Simulation summary

orthorhombic ZnGeN₂ (Pna2₁, No. 33), under uniaxial strain of +1.5% in the [100] direction by r2SCAN → volume 11.5 Å³/atom; vs measured: unstrained ZnGeN2 (Pna21): volume 11.40 Å³/atom (diffraction)
SrCuSBr (P4/nmm) by r2SCAN (remark: doubtful) → hole mass (harmonic mean over directions) 1.125 m_e
CaH2 (Fm-3m), started as fluorite by r2SCAN → energy relative to the rutile structure -97.51 meV/atom
BiAu₃O₆ (Cmmm, No. 65) by BEEF-vdW → volume 14.6 Å³/atom
NiCuBaF₆ (C2, No. 5) by PBEsol → lattice constant a 5.457 Å, lattice constant b 8.959 Å, lattice constant c 5.535 Å, density 4.588 g/cm³, mean distance to the nearest neighbour 2.015 Å, β of the conventional cell 92.06 °
ZnGeO3 (R-3c) by PBEsol → volume 9.5 Å³/atom
W₆VTa (Cmmm, No. 65) by PBEsol (remark: without LO-TO splitting) → top optical phonon 280 cm-1
PbFe2ZrO6 (R32) by HSE06 → largest spin moment on one atom 4.003 μB
GeNH₆F (R3m, No. 160) by HSE06+D3 → calculated smallest direct gap 6.484 eV, hole mass (harmonic mean over directions) 1.388 m_e
TiZrSe₃Te (Cm, No. 8), -1% equibiaxial strain in (100) by r²SCAN+rVV10 → density of states within about 0.2 eV of the Fermi level 0.191 states/eV per atom, energy relative to the unstrained cell 2.155 meV/atom, mean in-plane stress, positive in tension -1.205 GPa
L10 PtCo by v2-sregTM → density of states within about 0.2 eV of the Fermi level 0.831 states/eV per atom, mean Fermi velocity 4.417 10⁵ m/s, spin polarisation near the Fermi level -55.05 %, largest spin moment on one atom 1.945 μB; vs measured: ordered moment 1.7 μB (for Co, on a powder)
FeRh₅ (P4/mmm, No. 123), at 5 GPa by PBEsol (remark: not the ground state) → change in volume -1.804 %
CdS (R3m, No. 160), under uniaxial strain of -3% in the [1-100] direction by PBEsol → hole mass (harmonic mean over directions) 0.315 m_e, energy relative to the unstrained cell 3.572 meV/atom, uniaxial stress, positive in tension -1.395 GPa; vs measured: unstrained CdS (phase not stated): hole mass 0.8 m_e (weighted average)
rhodochrosite (MnCO₃), under uniaxial strain of +2% in the [0001] direction by PBEsol → calculated smallest direct gap 2.180 eV
Ga4C3 (R-3m) by PBEsol → elastic constant C33 258.4 GPa, elastic constant C44 89.91 GPa, Poisson's ratio (Hill average) 0.218, longitudinal speed of sound in a polycrystal 6.816 km/s, transverse speed of sound in a polycrystal 4.093 km/s, elastic Debye temperature 584.6 K
Ti3FeS6 (R-3) by PBEsol → energy of formation -1.32 eV/atom